compound, symmetry, method, result, experiment
Tl2Ba2CaCu2O8, I4/mmm, DFT (r2SCAN), atomic volume 15.3 Å³/atom, volume = 14.52 Å³/atom (diffraction)
C2NiTm, "Amm2, No. 38", DFT (r2SCAN), volume-specific absorption cross-section σ_abs/V of a small sphere in H₂O (400–700 nm) 16 μm²/μm³; volume-specific absorption cross-section σ_abs/V of a small sphere in H₂O (700–1350 nm) 7.4 μm²/μm³, -
SrMgAg4Al2, R-3m, DFT (r2SCAN), DOS(EF) 0.38 per eV per atom, -
K2BaSiTe4, I-42m, r2SCAN+rVV10 shifted to the HSE06 gap, real part of the refractive index at 589 nm with the electric field perpendicular to c 2.62; index of refraction for c-polarized light (589 nm) 2.70, -